Simulation summary

formula	symmetry	case	theory	remark	result	experiment
Cu₃OI	#221	-	PBEsol+D3(BJ)	-	V/N 14.0 Å³/atom	-
cubic BN	-	+1.2% [001] uniaxial strain	GGA-PBEsol	-	V/N 5.9 Å³/atom	unstrained BN (F-43m): volume = 5.91 Å³/atom (diffraction)
bcc Ba	-	+2.4% [111] uniaxial strain	r²SCAN	-	V/N 66.5 Å³/atom	unstrained Ba (Im-3m): volume = 62.50 Å³/atom (5 K, diffraction)
NaCl-type SrSe	-	(001) biaxial strain, ε = -3.6%	GGA-PBEsol	without LO-TO splitting	highest phonon wavenumber at q = 0 (without LO–TO splitting) 175 cm-1	unstrained SrSe (Fm-3m): zone-centre TO phonon = 141 cm⁻¹